## indium tantalate (InTaO₄) in I4₁md
r2SCANh results
mean atomic volume: 12.2 Å³ per atom
lab value: InTaO4 (P2/c): volume 11.98 Å³/atom (diffraction)

## Ba₈Cd₈O₁₅(O₂) in P1, spin-restricted
DFT (r2SCAN) results
mean atomic volume: 16.9 Å³ per atom